The (010) surface plane of Cs4RbF5 in C2/m (6.4 Å film) was studied in HSE06@PBE, where its electron affinity equals 0.87 eV.
Experimentally, InAs (wurtzite, P63mc) has a band gap of 0.48 eV (nanostructure, 10 K, polarized photocurrent spectroscopy). Within HSE03, wurtzite indium(III) arsenide is found to have a calculated band gap of 0.33 eV.
Within EAM (force field), the (001) surface plane of Pd3Ni in C2/c (4.4 Å film) is found to have a surface energy of 1.53 J/m².
When BaTiO3 (Pm-3m) is measured, the volume is 12.86 Å³/atom (diffraction). cubic barium titanium oxide was studied in DFT (PBE), where its volume equals 13.1 Å³ per atom.
Within DFT (PBE), MnP-type PtGe in Pnma is found to have a density of states within about 0.4 eV of the Fermi level of 0.286 states/eV per atom.
The (10-10) surface of wurtzite InN in P63mc (6.1 Å film) was studied in DFT (PBE), where its ionization potential equals 5.08 eV.
Within DFT-LDA, the (010) surface plane of bismuth selenide chloride in Pnma (4.2 Å film) is found to have an ionization potential of 6.07 eV.
In experiments on ZnGeN2 (Pna21), the band gap is 3.42 eV (powder). ZnGeN2 in R-3m was studied in HSE06+D3(BJ), where its calculated band gap equals 2.06 eV.
Within PBE+D3(BJ), a nanosheet of W2SSe3 in C2/m (2 layers) is found to have a cleavage energy of 0.58 J/m².
The (100) surface plane of GaAlWO6 in P-421m (6.9 Å film) was studied in DFT (PBE), where its mean distance to the nearest neighbour equals 1.838 Å, its distance between the film's outermost nuclei equals 6.728 Å and its shortest distance between two atoms equals 1.752 Å.
Within DFT (PBE), the (101) surface plane of cadmium indium selenide in I-42m (10.4 Å film) is found to have an ionization potential of 5.54 eV.
The (110) surface plane of CoCu3 in Pmmm (4.1 Å film) was studied in DFT (PBEsol), where its work function equals 4.94 eV.